1. Ag2CuPO4 (P1), +1.6% uniaxial strain along [001]: ωB97X theoretical smallest direct gap 7.258 eV
2. CrPt (P4/mmm, tetragonal), ε_[001] = -2%, uniaxial: PBEsol density of states within about 0.4 eV of the Fermi level 0.981 states/eV per atom, largest spin moment on one atom 1.788 μB, energy relative to the unstrained cell 6.493 meV/atom, uniaxial stress, positive in tension -7.035 GPa; vs experiment: unstrained CrPt (CuAuI type, P4/mmm): ordered moment 2.24 μB (for Cr, 300 K, atomically ordered)
3. Ti4RuAl5 (P4/mmm, tetragonal): PET-OMat-S (machine-learned potential) energy of formation -0.4 eV/atom
4. BaCd2P2 (P-3m1, trigonal), (11-20) biaxial strain, ε = -1.5%: r²SCAN lattice constant a 4.386 Å, lattice constant c 7.487 Å, density 5.579 g/cm³, mean distance to the nearest neighbour 2.758 Å, shortest distance from Cd to its first shell of neighbours 2.644 Å, longest distance from Cd to its first shell of neighbours 2.740 Å; vs experiment: unstrained BaCd2P2 (P-3m1): a = 4.402 Å (powder, Guinier X-ray diffraction)
5. VPdS2 (P-6m2, hexagonal): HSE06 bulk modulus 125 GPa
6. Cu7S5SeTe (R3m, rhombohedral), at a pressure of 12 GPa: WC density of states within about 0.4 eV of the Fermi level 0.617 states/eV per atom
7. Nb3AlN (Cmcm, orthorhombic): PBEsol theoretical band gap 0.0 eV
8. tetragonal CaTiO3, ε_[110] = +1.5%, uniaxial: HSE06 (remark: without LO-TO splitting) top optical phonon 859 cm-1
9. Mn2Co3Si (P-3m1): MACE-MPA-0 (machine-learned potential) bulk modulus 184 GPa
10. TaSn3S2Se6 (P3m1, trigonal), at a pressure of 3 GPa: vdW-DF2 density of states within about 0.4 eV of the Fermi level 0.211 states/eV per atom
11. antifluorite K2O: r²SCAN theoretical band gap 2.3 eV
12. C10H4F3NO2S (P21/c, monoclinic): HSE06+D3(BJ) theoretical smallest direct gap 3.925 eV
13. Ti3SiO (Pm-3m, cubic): r²SCAN density of states within about 0.2 eV of the Fermi level 1.353 states/eV per atom
14. Pd2TeSeO6 (Cm, monoclinic), ε_[010] = -1%, uniaxial: mBEEF theoretical smallest direct gap 1.435 eV
15. ordered In0.25Al0.75Se (P63mc, hexagonal): B1WC theoretical band gap 1.8 eV
16. Zn4S2SeTe (Ama2, orthorhombic): PET-OMAD-S (machine-learned potential) bulk modulus 63 GPa
17. Fe3CoNi12 (P4/mmm): MEAM (force field) bulk modulus 187 GPa
18. ZrPd4Au4 (I4/mmm, tetragonal): EAM (force field) (remark: without LO-TO splitting) top optical phonon 179 cm-1
19. NiPd2CuSn4 (C2/m, monoclinic), ε_[001] = -1.2%, uniaxial: r²SCAN lattice constant a 12.74 Å, lattice constant b 4.053 Å, lattice constant c 6.951 Å, density 8.907 g/cm³, mean distance to the nearest neighbour 2.608 Å, shortest distance from Pd to its first shell of neighbours 2.628 Å
20. Mg2SnSiAs4 (I-4), -2% biaxial strain in the (100) plane: PBEsol volume 25 Å³/atom
21. Co5Pd (P-3m1, trigonal): EAM (force field) (remark: without LO-TO splitting) top optical phonon 306 cm-1
22. C20H16Br2 (P-1, triclinic): LDA hole mass (harmonic mean over directions) 4.648 m_e
23. scheelite-type BaWO4 (I41/a, tetragonal), applied [001]–[110] shear of +2.25%: HSE06 theoretical smallest direct gap 6.378 eV, energy relative to the unstrained cell 0.762 meV/atom, shear stress 0.619 GPa
24. Co2AgCu (Pmma, orthorhombic): r²SCAN volume 13 Å³/atom
25. ordered In0.5Ga0.5Bi (Amm2, orthorhombic): PBEsol energy of formation 0.0 eV/atom
26. C2H6Cl5SeTa (Cmc21, orthorhombic), at a pressure of 0.5 GPa: rVV10 hole mass (harmonic mean over directions) 3.244 m_e
27. AgGa3AsPSe2 (P2), P2 order: PET-OMAD-S (machine-learned potential) bulk modulus 63 GPa
28. SrPdNiGa5 (Imm2), +6.75% shear strain between [100] and [001]: MGGAC density of states within about 0.2 eV of the Fermi level 0.282 states/eV per atom
29. TiRhCoTl (I-4m2, tetragonal): PET-OMat-S (machine-learned potential) volume 16 Å³/atom
30. CsCdTlP2 (C2/m, monoclinic): PET-MAD-S 1.6 (machine-learned potential) energy of formation -0.2 eV/atom
31. InB4PSb4 (I-4, tetragonal): HSE06 energy of formation 0.3 eV/atom
32. ZrFeC2 (P4/nmm, tetragonal): rVV10 density of states within about 0.2 eV of the Fermi level 0.398 states/eV per atom, shear modulus (Hill average) 115.4 GPa, Young's modulus (Hill average) 298.4 GPa, elastic constant C11 378.9 GPa, elastic constant C12 148.2 GPa, elastic constant C13 158.8 GPa